PBEsol predicts that the (100) surface of Pb2SnTiO6 (I4/m) (11.4 Å film) (remark: doubtful: it includes the strain energy of another functional's geometry) has a specific surface energy of 1.11 J/m^2. LDA gives lonsdaleite Si a V/N of 19.6 Å^3/atom. Experimentally, Si (Fd-3m) has a volume of 20.02 Å³/atom (300 K, diffraction). r²SCAN+D3(BJ) gives a two-dimensional structure of ThTe3 (No. 11) (thickness 1 layer) an average nearest-neighbor distance of 2.976 Å, a thickness excluding van der Waals radii of 7.025 Å, a unit-cell parameter a of 4.413 Å and a cell length b of 6.263 Å. r2SCAN predicts that the (001) surface of PdSn (Pnma) (12.6 Å film) has an average nearest-neighbor distance of 2.668 Å, a z_max − z_min of the slab's atomic positions of 11.70 Å and a min. internuclear distance of 2.634 Å. PBE gives a slab model of the (010) surface of InAl2P3 (film thickness ~12 Å, {110}-oriented with respect to the parent cubic axes, N in place of the outermost P) an average nearest-neighbor distance of 2.233 Å, a thickness excluding van der Waals radii of 8.900 Å and a nearest-neighbor distance between a substituted site and the rest of the film of 2.040 Å. PBEsol predicts that a (11-20)-oriented FeNiTe2 surface (No. 164) (t_film = 5.8 Å) (remark: doubtful) has a workfunction of 4.65 eV. HSE06@PBE predicts that a (100)-oriented GaAl2NP2 surface (No. 119) (t_film = 5.5 Å) has a valence band maximum below the vacuum level of 5.37 eV. PBE predicts that neutral Ag on the Sn site in BaAg2SnSe4 (No. 23) (32-atom host supercell) (remark: doubtful: the moment doesn't fit the electron count, so bands are partly filled on this k-mesh) has a total spin magnetic moment of the cell of 0.500 Bohr magnetons and a max. atomic spin moment ms of 0.066 Bohr magnetons. PET-MAD-S 1.6 (machine-learned potential) gives a (11-20)-oriented In2Ga2PAs3 surface (No. 160) (t_film = 10.2 Å) a specific surface energy of 0.56 J/m^2. HSE03 gives a sheet of MgZnCl4 a valence band maximum below the vacuum level of 8.71 eV. PW91 predicts that Sn2GeSi (No. 160) has a DOS near EF (about ±0.2 eV) of 0.185 states/eV per atom and a Fermi-surface average of vF of 4.870 10⁵ m/s. PBEsol gives a vanadium-on-Nb substitution in TiNbCo4 (No. 216) (sublattice concentration 1/4) a unit-cell parameter a of 6.585 Å, an average bond length at the dopant site (16 nearest neighbors) of 2.730 Å and a relative change in volume per atom of -1.161 %.